Simulation summary

Formula  Space group  Case  Theory  Calculated bandgap [eV]  observed
A15 Nb3In  -  -  TPSS  0.00  band gap 0 eV (a metal, no gap)
sphalerite zinc telluride(110) slab  -  13.1 Å thick film  GLLB-SC  2.64  bulk ZnTe (zincblende, F-43m): band gap 2.28 eV (300 K)
Ga2AlSb3  Imm2  (100) surface, 8.7 Å film  TPSS  0.74  -
ordered Ta0.5Nb1.5VC3(100) slab  No. 12  4.6 Å thick film  LDA  0.00  -
cesium lead triiodide  No. 127  -  PBEsol  1.51  -
TiPtSiGe  Pmn21  (100) surface, 5.4 Å film  PBEsol  0.00  -
rocksalt yttrium mononitride(001) slab  No. 225  12.3 Å thick film  HSE06@PBE  1.36  bulk YN (Fm-3m): band gap 1.5 eV
intermetallic Cr2In(110) slab  No. 139  8.5 Å thick film  r²SCAN+rVV10  0.00  -
zincblende aluminum antimonide(110) slab  -  13.2 Å thick film  PBE  0.70  bulk AlSb (zincblende, F-43m): band gap 1.6 eV (0 K)
1T-hafnium disulphide  No. 164  two-dimensional crystal, thickness of 3 layers  HSE06@PBE  2.01  bulk HfS2 (P-3m1): band gap 2.06 eV (20 K, transmittance and thermoreflectance)
2H-tin(IV) sulfide  No. 164  two-dimensional crystal, thickness of 5 layers  LDA  1.19  SnS2 (P-3m1): band gap 2.27 eV (monolayer)
rocksalt barium sulphide(110) slab  -  20.2 Å thick film  PBE  1.89  bulk BaS (NaCl type, Fm-3m): band gap 3.81 eV (single crystal, 2 K, indirect, X conduction band to Γ valence band)